DFT results

Within HSE06+D3(BJ), HfSSe (space group #156) (under 2 GPa pressure) is found to have a calculated energy gap of 0.73 eV.

Within hybrid DFT (HSE06), TiNiGe (space group #62) (uniaxial strain ε = -1% along [010]) is found to have a calculated energy gap of 0.00 eV.

La2In3Sn (space group #8) was studied in AM05, where its calculated energy gap equals 0.00 eV.

Within hybrid DFT (HSE06), NaK2I3 (space group #139) is found to have a calculated energy gap of 4.67 eV.

Within HSE06+D3(BJ), HfZrS3Te (space group #8) ((100) biaxial strain, ε = -0.75%) (remark: doubtful: the gap is so narrow that the bands may be crossed or inverted) is found to have a calculated energy gap of 0.14 eV.

TiMoRu6 (space group #123) was studied in hybrid DFT (HSE06), where its calculated energy gap equals 0.00 eV.

Within r²SCAN+D3(BJ), CaC2N2Se2 (space group #15) is found to have a calculated energy gap of 3.35 eV.

Within DFT (r2SCAN), LaPdAg2 (space group R3m) is found to have a calculated energy gap of 0.00 eV.

LiSb3O4Cl2 (space group #38) was studied in AM05, where its calculated energy gap equals 1.94 eV.

Within hybrid DFT (HSE06), ordered CdS0.25Se0.75 (space group #160) is found to have a calculated energy gap of 1.54 eV.

Mg4SSe2Te (space group #115) was studied in r²SCAN+rVV10, where its calculated energy gap equals 2.49 eV.

Experimentally, BeS (F-43m) has a band gap of 5.5 eV. zinc-blende beryllium sulfide was studied in r²SCAN0, where its calculated energy gap equals 5.03 eV.

ordered MgSe0.5Te0.5 (space group #166) (under biaxial strain of -2.4% in the (0001) plane, other dimensions fixed) was studied in HSEsol, where its calculated energy gap equals 0.99 eV.

In experiments on unstrained CdS (greenockite, P63mc), the band gap is 2.4 eV. cadmium sulfide (space group #160) ((0001) biaxial strain, ε = +0.75%) was studied in vdW-DF3-opt1, where its calculated energy gap equals 0.91 eV.

TaInS2 (space group P-6m2) (-1.2% uniaxial strain along [0001]) was studied in TPSS, where its calculated energy gap equals 0.00 eV.

Within MGGAC, KNa2InCl6 (space group #148) is found to have a calculated energy gap of 5.08 eV.

Within HSE12, WIr3 (space group #221) is found to have a calculated energy gap of 0.00 eV.

Within hybrid DFT (HSE06), ordered Hf0.75Ti0.25O2 (space group #12) (fixed Hf3ZrO8 cell) is found to have a calculated energy gap of 4.02 eV.

Within GW (G0W0@r²SCAN), YAgTe2 (space group #113) is found to have a calculated energy gap of 1.60 eV.

Within hybrid DFT (HSE06), CaNi2Ga (space group #194) is found to have a calculated energy gap of 0.00 eV.

Experimentally, GeTe (R3m) has an optical gap of 0.5 eV. Within hybrid DFT (HSE06), rhombohedral germanium telluride (remark: doubtful) is found to have a calculated energy gap of 0.84 eV.

Within DFT (r2SCAN), MgYZn2Al (space group #119) (fixed MgYZn2In cell) is found to have a calculated energy gap of 0.00 eV.

Within DFT (PBEsol), SiSn (space group P63mc) (-0.5% biaxial strain in the (0001) plane) is found to have a calculated energy gap of 0.39 eV.

In the lab, Cd0.5Zn0.5S0.5Se0.5 (wurtzite, P63mc) shows a band gap of 2.45 eV (film, 300 K, optical transmission). Within hybrid DFT (HSE06), ZnCdSSe (space group Cm) is found to have a calculated energy gap of 2.12 eV.

Within hybrid DFT (HSE06), Ni5Li (space group #123) is found to have a calculated energy gap of 0.00 eV.

Within HISS, CsSrTlCl6 (space group #149) is found to have a calculated energy gap of 4.34 eV.

PdNiGe2 (space group Pmc21) was studied in DFT (PBEsol), where its calculated energy gap equals 0.00 eV.

Ti2AgAl3 (space group #65) ((010) biaxial strain, ε = -1.5%) was studied in hybrid DFT (HSE06), where its calculated energy gap equals 0.00 eV.

Within r²SCAN+D3(BJ), GaSCl (space group #160) (fixed AlSCl cell) is found to have a calculated energy gap of 3.23 eV.

Within GLLB-SC, RbMgSbI6 (space group P312) (at 2 GPa) is found to have a calculated energy gap of 3.65 eV.

Al3B2As5 (space group #44) ((100) biaxial strain, ε = +1.5%) was studied in PBE0, where its calculated energy gap equals 1.96 eV.

ScSb3STe5 (space group #160) was studied in rVV10, where its calculated energy gap equals 0.20 eV.